Simulation summary

| formula | symmetry | system | method | result | lab value |
|---|---|---|---|---|---|
| HfSiO4 | F-43m | - | HSE06@PBE | calculated widest band gap in the vicinity of the Fermi level 6.470 eV; calculated ε(lowest unoccupied) − ε(highest occupied) 6.470 eV | HfSiO4 (amorphous): band gap 6.0 eV |
| GaAlO3 | R32 | neutral Ga vacancy, 40-atom cell | HSEsol | calculated widest band gap in the vicinity of the Fermi level 3.711 eV; calculated ε(lowest unoccupied) − ε(highest occupied) 1.264 eV; total spin moment ms of the cell 3 μB; highest spin magnetic moment among all atomic sites 0.591 μB | GaAlO3 (alloy, R-3c): band gap 6.45 eV (film, XPS energy-loss onset) |